Formula, Space group, Case, Functional, Remark, Result, expt.
KAlTe2, I4/mcm, "(101) slab, slab thickness = 8.0 Å", LDA, -, conduction band minimum below the vacuum level 3.03 eV, -
KMgNiO6I, P312, -, PBEsol, doubtful: two programs disagree under PBEsol, computed E_g 1.09 eV, -
β-NaS, P63/mmc, "neutral S vacancy, supercell size: 32 atoms, chemical potential limit: S-rich", LAK, doubtful: it includes the strain energy of another functional's geometry, formation energy E_f 1.02 eV, -
Y4HfZr3O14, R-3m, -, PBE, -, electron effective mass m* 0.71 m0, -
In2Al3Ga3As8, C2, -, SCAN, -, directional harmonic mean hole mass ⟨1/m_h*⟩⁻¹ 0.145 m0, -
MgCuAl2, Cmcm, "(001) surface, 14.2 Å film", PET-OMat-S (machine-learned potential), -, surface formation energy 1.35 J/m2, -
Hf2ZrS6, C2/m, "sheet, 1 monolayer", HSE06@PBE, -, conduction band minimum below the vacuum level 4.81 eV, -
InNbO4, P2/c, "(001) surface, 5.2 Å film", PBE, -, E_vac − E_VBM 6.93 eV, -
2H-GaAs, -, "(10-10) slab, slab thickness = 13.8 Å", rSCAN, doubtful: it includes the strain energy of another functional's geometry, surface formation energy 0.62 J/m2, "GaAs (F-43m): surface energy = 0.87 J/m² ((110) face, fracture energy, fracture experiments)"
CaMgSi, Pnma, "(001) surface, 8.2 Å film", HSE06, -, computed direct band gap 0.507 eV, bulk CaMgSi (Pnma): band gap = 0.26 eV (photoemission)
BeBrCl, Ima2, -, PBEsol+D3, -, E_f -1.36 eV atom⁻¹, -
PtPdSi, P-62m, "(10-10) slab, slab thickness = 5.6 Å", PBEsol, -, mean nearest-neighbour distance 2.393 Å; film thickness t from the outermost nuclear positions 4.111 Å; minimum nearest-neighbour distance 2.344 Å, -